DFT results

With TASK, we obtain for AgPd(IO$_3$)$_3$ in P$\bar{1}$, triclinic (geometry: r2SCAN) a calculated E$_g$ (direct) of 2.08 eV.
Calculations on rock-salt CaS in Fm-3m with B3LYP yield a calculated E$_g$ (direct) of 4.79 eV. In the lab, it shows a smallest direct gap of 5.3 eV.
With revTPSS, we obtain for CuAl2-type iron digermanide a formation energy per atom of -0.20 eV per atom.
With GGA-PBE, we obtain for Ca$_5$(BO$_3$)$_3$F in Cm, monoclinic an a-axis length of 8.186 Å, a cell length b of 16.214 Å, a unit-cell parameter c of 3.569 Å and a unit cell parameter beta of 100.76 deg. As measured, it has a = 8.129, b = 16.051, c = 3.539 Å (diffraction structure determination, on the paper's own axes).
Calculations on body-centered tetragonal niobium dioxide in I4$_1$/a, tetragonal with LDA yield a K$_0$ of 236 GPa. Experimentally, it has a bulk modulus of 234.19 GPa (tetragonal, 296 K, isothermal, Hill average from single-crystal constants, ultrasonic pulse).
With DD-RSH-CAM with spin-orbit coupling, we obtain for B1 potassium iodide (based on the r²SCAN-rVV10 crystal structure) a calculated E$_g$ (direct) of 6.39 eV. When it is measured, the band gap is 6.34 eV.
Calculations on manganese metasilicate in P2$_1$/c, monoclinic with RPBE yield a formation energy per atom of -2.13 eV per atom. When MnSiO3 (P-1) is measured, the formation enthalpy is -315.7 kcal/mol (298 K, crystalline).
Calculations on half-Heusler HfPtSn with r²SCAN yield a formation energy per atom of -1.08 eV per atom.
Calculations on FeB-type titanium monoboride with r2SCAN+D3 yield an a-axis length of 6.069 Å, a cell length b of 3.033 Å and a unit-cell parameter c of 4.531 Å. In experiments on TiB (Pnma), a = 6.12, b = 3.06, c = 4.56 Å (diffraction, on the paper's own axes).
With r²SCAN, we obtain for MoSi2-type Hf2Cu in I4/mmm a V/N of 18.5 Å³/atom. Experiment gives it a volume of 18.64 Å³/atom (diffraction).
With r²SCAN, we obtain for YNiAl in P$\bar{6}$2m, hexagonal an a-axis length of 6.931 Å and a unit-cell parameter c of 3.906 Å. Measurements on it find a = 7.039 Å (single crystal, single-crystal X-ray diffraction).
With LDA, we obtain for pyrite-type osmium disulfide a calculated band gap of 0.00 eV. In experiments on OsS2 (Pa-3), the optical gap is 2.0 eV (300 K, direct).
With rev-vdW-DF2, we obtain for tetragonal TiRh a magnetic moment of 0.00 μB/atom.
With LDA, we obtain for FeTe$_2$O$_5$Br in P2$_1$/c, monoclinic (remark: it relaxed far from the starting structure) a magnetic moment of 0.00 μB/atom.
Calculations on KAsSe$_2$ in Cc, monoclinic with GGA-PBEsol yield an a-axis length of 7.741 Å, a cell length b of 10.571 Å, a unit-cell parameter c of 12.571 Å and a unit cell parameter beta of 107.68 deg.
With GGA-PBEsol, we obtain for B2 ScCu in Pm-3m an a-axis length of 3.209 Å. When it is measured, a = 3.256 Å (CsCl type, 298 K).